[r2SCAN+SOC] MgZr2Sn [I4/mmm]: volume = 21.7 Å³ per atom
[PET-MAD-S 1.6 (machine-learned potential)] Sr2GeTe2F2 [P-4m2]: volume = 26.1 Å³ per atom
[r²SCAN] Zn2HgMg2Se5 [I-4m2], under 1 GPa: volume = 25.0 Å³ per atom
[AM05] Au2RhSc [P4/mmm], +3% [110] uniaxial strain: volume = 16.3 Å³ per atom
[HSE06+D3] TiClI3 [P6_3mc]: volume = 44.9 Å³ per atom
[HSE] SnGeN2 [I-42d]: volume = 14.3 Å³ per atom
[HSEsol+SOC] CdAuNi2 [P4/mmm]: volume = 13.7 Å³ per atom
[r²SCAN] GaCuW4 [I422]: volume = 14.8 Å³ per atom
[PET-OMat-S (machine-learned potential)] In2HfN3 [P-3m1]: volume = 13.5 Å³ per atom
[HSE] MgGeN2 (magnesium germanium nitride) [I-42d]: volume = 11.7 Å³ per atom
[MS0] LuAuO [P4/nmm]: volume = 16.8 Å³ per atom
[SevenNet-l3i5 (machine-learned potential)] BiNbTa4 [Amm2] (remark: doubtful: it relaxed to a cell whose proportions differ from the given one's by over 8%): volume = 19.2 Å³ per atom
[HISS] TiSe2 (titanium diselenide) [P4_2/mnm]: volume = 22.4 Å³ per atom [measured: TiSe2 (P-3m1): volume 21.80 Å³/atom (diffraction)]
[r2SCAN+rVV10] Ag3AuY2 [P4mm]: volume = 20.8 Å³ per atom
[DFT-LDA] AlGaAs2 [R-3m]: volume = 18.1 Å³ per atom
[TM] Al4InAu5 [P4/mmm]: volume = 16.8 Å³ per atom
[r2SCAN+D3(BJ)] LiTaF6 (lithium hexafluorotantalate) [C2/m]: volume = 13.6 Å³ per atom
[rev-vdW-DF2] Zn2NI [P6_3/mmc], under 0.5 GPa: volume = 17.0 Å³ per atom
[r2SCAN+SOC] Ni5SnSb [P4/mmm]: volume = 13.9 Å³ per atom
[HSE] cubic AlPt3, -0.8% equibiaxial strain in (110): volume = 14.5 Å³ per atom
[GGA-PBEsol] Cd8S6SeTe [R3m]: volume = 26.2 Å³ per atom
[GGA-PBEsol] Cu2AgZn [P4/mmm]: volume = 13.2 Å³ per atom
[r²SCAN] SnCdTeO6 [P312]: volume = 12.9 Å³ per atom
[MACE-MPA-0+D3(BJ) (machine-learned potential)] WHgZnO4 [Cc]: volume = 15.6 Å³ per atom